Computed values

r²SCAN gives Cu6AlGe (Pmm2) a volume of 12.2 Å^3/atom. r²SCAN predicts that SrPtCd (Pnma) has a volume of 24.3 Å^3/atom. Experiment gives SrPtCd (Pnma) a volume of 24.41 Å³/atom (298 K, diffraction). r²SCAN gives Sr2Au3Ga (Cm) (spin-restricted) a volume of 24.3 Å^3/atom. r²SCAN gives MgSbF5 (C2/c) a volume of 14.2 Å^3/atom. r²SCAN+rVV10 gives CuSn2Sb3 (R3m) a volume of 25.7 Å^3/atom. r²SCAN+U gives TiNbO4 (I41md) a volume of 11.4 Å^3/atom. r²SCAN gives Zn2Si3O8 (P4332) a volume of 9.5 Å^3/atom. r²SCAN+rVV10 gives ordered Ga0.75Al0.25Sb (P-43m) a volume of 28.6 Å^3/atom. r²SCAN gives ordered Mg0.5Cd0.5SnP2 (I-4) a volume of 25.2 Å^3/atom. HSE06 predicts that La3RhO6 (P21/c) has a volume of 14.1 Å^3/atom. r²SCAN+rVV10 gives SrHF3 (Pnma) a volume of 11.6 Å^3/atom. r²SCAN gives Hf2Zr2O (P4/mmm) a volume of 18.5 Å^3/atom. r²SCAN gives Ti4CO (I41md) a volume of 12.6 Å^3/atom. r²SCAN predicts that Mg4In3 (Immm) has a volume of 22.6 Å^3/atom. r²SCAN+rVV10 predicts that Sn3WO6 (P63) has a volume of 17.2 Å^3/atom. r²SCAN predicts that UIrSi (Pnma) has a volume of 18.3 Å^3/atom. r²SCAN predicts that BaSi (Cmcm) has a volume of 31.6 Å^3/atom. As measured, BaSi (Cmcm) has a volume of 30.97 Å³/atom (diffraction). r²SCAN+U gives CuFe2(PO4)3 (P-1) a volume of 11.3 Å^3/atom. r²SCAN gives ZnSc2O4 (Fd-3m) a volume of 11.9 Å^3/atom. r²SCAN+rVV10 gives trigonal GeSb4Te7 a volume of 31.7 Å^3/atom. PBEsol predicts that Zr3SnO8 (P2) has a volume of 12.2 Å^3/atom. r²SCAN+rVV10 predicts that Zr5Ge3 (P63/mcm) has a volume of 19.7 Å^3/atom. HSE06 gives wurtzite MgO (P63mc) a volume of 11.8 Å^3/atom. When MgO (Fm-3m) is measured, the volume is 9.34 Å³/atom (diffraction). r²SCAN gives MgZn2-type BaMg2 a volume of 34.0 Å^3/atom. When it is measured, the volume is 34.04 Å³/atom (293 K, diffraction).